DFT results

1. lead germanide (PbGe) in P3m1, trigonal: PBEsol unit-cell parameter a 3.894 Å, cell parameter along the c axis 11.99 Å
2. Hf3Ti3C2N4 in Cm: r²SCAN N(E) within ~0.4 eV of E_F 0.296 states/eV per atom
3. ordered Rb0.4K0.6Cl in C2/m, monoclinic: PBEsol unit-cell parameter a 16.09 Å, lattice constant b 5.345 Å, cell parameter along the c axis 6.586 Å, density 2.837 g/cc, mean nearest-neighbour (NN) spacing 3.234 Å, conventional unit-cell parameter β 105.8 deg
4. Co-Pt-Ni compound CoPtNi in Imm2, orthorhombic, (010)-oriented surface, thickness t = 5.4 Å: PBE mean nearest-neighbour (NN) spacing 2.514 Å, film thickness measured between the outermost atomic centers 3.661 Å, minimum nearest-neighbour distance 2.494 Å
5. Sr-Pt-Zn-Ga compound SrPtZnGa in R3m, rhombohedral: PBEsol (remark: without LO-TO splitting) maximum zone-center phonon frequency (no LO-TO splitting) 213 cm^-1
6. vanadium cobalt silicide (VCoSi) in F-43m, cubic, (110)-oriented surface, thickness t = 7.7 Å: PBEsol work function 4.47 eV
7. Au-Ag compound Au4Ag in Immm, orthorhombic, (001)-oriented surface, thickness t = 7.4 Å: PBE+D3(BJ) (remark: doubtful: it includes the strain energy of another functional's geometry) surface energy γ 1.49 J/m2
8. ordered AlAs0.25P0.75 in P-43m, cubic: PBE (remark: doubtful) direction-averaged optical dielectric constant 8.421, n_∞ (orientational average) 2.902
9. Au-Cu-Sn compound Au5CuSn6 in C2/m, monoclinic, (100)-oriented surface, thickness t = 13.2 Å: PBEsol N(E) within ~0.2 eV of E_F 0.439 states/eV per atom
10. zincblende CuCl in F-43m, cubic: PBE V/N 20.0 Å³ per atom [experiment: volume 19.90 Å³/atom (diffraction)]
11. BiSbSeTe2 in R3m, rhombohedral: PET-OMAD-S+D3(BJ) (machine-learned potential) Voigt–Reuss–Hill shear modulus 21.66 GPa, VRH-averaged elastic modulus E 56.21 GPa, C11 74.93 GPa, C12 24.76 GPa, C13 38.27 GPa, C33 63.44 GPa
12. Pb5SSe4 in Immm, (100) surface, 4.4 Å film: PBE VBM depth below vacuum 4.81 eV
13. InBNSb in P3m1, trigonal: rev-vdW-DF2 (remark: without LO-TO splitting) maximum zone-center phonon frequency (no LO-TO splitting) 824 cm^-1
14. B2Te5 in I4/m, tetragonal: PBEsol (remark: doubtful: it includes the strain energy of another functional's geometry) ΔE_f 0.22 eV atom⁻¹
15. Sn2Ge2TeSe3, atomically thin sheet: PET-MAD-S 1.6 (machine-learned potential) (remark: doubtful: it relaxed to a cell whose proportions differ from the given one's by over 8%) mixing energy relative to isostructural SnGeSe2 and SnGeTe2 sheets 23.56 meV/atom
16. indium aluminum sulfide (InAlS3) in R-3, rhombohedral, (10-10)-oriented surface, thickness t = 7.3 Å: PBE CBM depth below vacuum 4.90 eV
17. cobalt tungsten phosphide (CoWP) in Pnma, orthorhombic, (001)-oriented surface, thickness t = 10.1 Å: PBE surface energy γ 2.40 J/m2
18. CuAu-ordered GaSb0.5As0.5 in P-4m2, tetragonal: r²SCAN (remark: doubtful: it includes the strain energy of another functional's geometry) mixing enthalpy with respect to F-43m GaSb and F-43m GaAs 36.14 meV/atom
19. MoWSTe3 in P3m1, trigonal, neutral tellurium-site vacancy (V(Te)) (site 2 of 3), 24-atom simulation cell: rev-vdW-DF2 mean outward NN displacement Δr around the defect -0.094 Å, maximum host-atom displacement Δr_max 0.120 Å
20. GeSb2Se2Te2 in R3m: HSEsol calculated E_gap 0.52 eV
21. L12 Cu3Fe in Pm-3m, cubic: LDA (remark: not the ground state) net magnetization 0.63 μB per atom
22. GeO2 in R32: MACE-MPA-0 (machine-learned potential) V/N 19.6 Å³ per atom [experiment: GeO2 (P42/mnm): volume 9.26 Å³/atom (diffraction)]
23. BiSb3STe5 in Cm, monoclinic: PBE+D3(BJ) V/N 30.5 Å³ per atom
24. zirconium arsenide (ZrAs2) in Pnma, orthorhombic: PBE V/N 19.4 Å³ per atom [experiment: volume 18.87 Å³/atom (diffraction)]